First-principles data

## α-quartz GeO$_{2}$, P = 1.5 GPa
PET-OMat-S (machine-learned potential) results
lowest optical phonon at the zone centre (negative if imaginary): 113.5 cm⁻¹

## 2H-ScCuO$_{2}$ in No. 194, (10$\bar{1}$0) in-plane biaxial strain of +2.4%
PET-OMat-S+D3(BJ) (machine-learned potential) results
lowest optical phonon at the zone centre (negative if imaginary): 47.79 cm⁻¹

## CuPt-ordered In$_{0.5}$Ga$_{0.5}$P, (10$\bar{1}$0) in-plane biaxial strain of -3.6%
PET-OMat-S+D3(BJ) (machine-learned potential) results
lowest optical phonon at the zone centre (negative if imaginary): 43.01 cm⁻¹

## WPt in No. 123, -3% axial strain in the [110] direction
PET-OMat-S (machine-learned potential) results
lowest optical phonon at the zone centre (negative if imaginary): 88.74 cm⁻¹

## tetragonal BaTiO3 in P4mm, at 8 GPa
PBE results
lowest optical phonon at the zone centre (negative if imaginary): -103.5 cm⁻¹
mean electronic relative permittivity: 6.273
long-wavelength refractive index (mean over directions): 2.505
measured: BaTiO3 (P4mm) at ambient pressure: refractive index = 2.39 (single crystal, wavelength not explicitly stated); BaTiO3 (tetragonal perovskite, P4mm) at ambient pressure: electronic permittivity = 5.3 (single crystal, ellipsometry)

## cubic LaAlO3 in Pm-3m, +2% uniaxial strain along [110], other dimensions held
PET-OMAD-S (machine-learned potential) results
lowest optical phonon at the zone centre (negative if imaginary): -91.03 cm⁻¹

## GaBP2 in R3m, -1.5% biaxial strain in the (0001) plane
PBEsol results
lowest optical phonon at the zone centre (negative if imaginary): 122.4 cm⁻¹

## WCrO6 in P4/mmm
PET-MAD-S 1.6 (machine-learned potential) results
lowest optical phonon at the zone centre (negative if imaginary): -599.0 cm⁻¹

## WMo3S8 in Imm2
GFN1-xTB (tight binding) results
remark: doubtful: it relaxed to a cell whose proportions differ from the given one's by over 8%
lowest optical phonon at the zone centre (negative if imaginary): 21.62 cm⁻¹

## WP in I41md
r2SCAN results
lowest optical phonon at the zone centre (negative if imaginary): 114.7 cm⁻¹

## In$_{2}$GeSiO$_{7}$ in No. 8
MACE-MPA-0 (machine-learned potential) results
lowest optical phonon at the zone centre (negative if imaginary): 96.08 cm⁻¹

## AgBeP in No. 129
PBE results
lowest optical phonon at the zone centre (negative if imaginary): -54.51 cm⁻¹

## ordered InTe$_{0.25}$Se$_{0.5}$S$_{0.25}$ in No. 42
PET-OMat-S (machine-learned potential) results
lowest optical phonon at the zone centre (negative if imaginary): -35.76 cm⁻¹

## lonsdaleite Ge, -0.75% axial strain in the [11$\bar{2}$0] direction
PBEsol results
lowest optical phonon at the zone centre (negative if imaginary): 41.55 cm⁻¹

## Zn$_{3}$Sn$_{2}$Te$_{5}$ in No. 12
PET-MAD-S 1.6 (machine-learned potential) results
lowest optical phonon at the zone centre (negative if imaginary): -86.70 cm⁻¹

## Al2SeS in P-6m2
PET-OMat-S+D3(BJ) (machine-learned potential) results
lowest optical phonon at the zone centre (negative if imaginary): 26.47 cm⁻¹

## TiNbRu$_{2}$ in No. 123, -0.75% axial strain in the [110] direction
r2SCAN results
lowest optical phonon at the zone centre (negative if imaginary): 140.7 cm⁻¹

## RbVCl$_{3}$ in No. 194
r2SCAN results
lowest optical phonon at the zone centre (negative if imaginary): 23.79 cm⁻¹

## TiCu in P4/nmm, -1.5% biaxial strain in the (001) plane
EAM (force field) results
lowest optical phonon at the zone centre (negative if imaginary): 168.0 cm⁻¹

## mixed-valence perovskite CsAuCl$_{3}$, +0.8% axial strain in the [001] direction
PBEsol results
lowest optical phonon at the zone centre (negative if imaginary): 35.95 cm⁻¹

## ordered YSc$_{0.5}$In$_{0.5}$N$_{2}$ in No. 8, (001) in-plane biaxial strain of -1%
PBEsol results
lowest optical phonon at the zone centre (negative if imaginary): 114.7 cm⁻¹
mean electronic relative permittivity: 9.497
long-wavelength refractive index (mean over directions): 3.082

## CaPbF$_{4}$ in No. 166
PBEsol results
lowest optical phonon at the zone centre (negative if imaginary): 87.19 cm⁻¹
mean electronic relative permittivity: 2.895
long-wavelength refractive index (mean over directions): 1.701
birefringence (extraordinary less ordinary index): -0.006

## BaHgF4 in R-3m
PBEsol results
lowest optical phonon at the zone centre (negative if imaginary): 46.05 cm⁻¹

## ordered Ga$_{0.5}$Al$_{0.5}$Sb in No. 115
PBEsol results
lowest optical phonon at the zone centre (negative if imaginary): 56.07 cm⁻¹

## KLiSnN2 (potassium lithium tin nitride) in P-4m2, tetragonal, -0.5% biaxial strain in the (100) plane
PBEsol results
lowest optical phonon at the zone centre (negative if imaginary): 91.65 cm⁻¹

## Zn5HgSe6 in P3m1
Stillinger-Weber (force field) results
lowest optical phonon at the zone centre (negative if imaginary): 29.63 cm⁻¹

## alpha-GeTe in No. 160, (0001) in-plane biaxial strain of +0.8%
PBE results
lowest optical phonon at the zone centre (negative if imaginary): 82.46 cm⁻¹

## ordered Cd$_{0.5}$Hg$_{0.5}$S in No. 115, -2% axial strain in the [110] direction
PBEsol results
lowest optical phonon at the zone centre (negative if imaginary): 33.70 cm⁻¹

## HfZrO4 in Cmmm, -0.8% uniaxial strain along [001]
PBEsol results
lowest optical phonon at the zone centre (negative if imaginary): 111.2 cm⁻¹
mean electronic relative permittivity: 4.923
long-wavelength refractive index (mean over directions): 2.219

## half-Heusler HfNiSn in F-43m, -4.5% uniaxial strain along [111]
r2SCAN results
lowest optical phonon at the zone centre (negative if imaginary): 176.5 cm⁻¹

## Sr2NiVO6 in P4/mmm
PET-OMat-S (machine-learned potential) results
lowest optical phonon at the zone centre (negative if imaginary): -335.7 cm⁻¹

## Li$_{2}$CO$_{3}$ in No. 15
PBE results
lowest optical phonon at the zone centre (negative if imaginary): -166.6 cm⁻¹
mean electronic relative permittivity: 2.648
long-wavelength refractive index (mean over directions): 1.627
measured: refractive index = 1.43 (monoclinic, at 589 nm, lower of two listed values)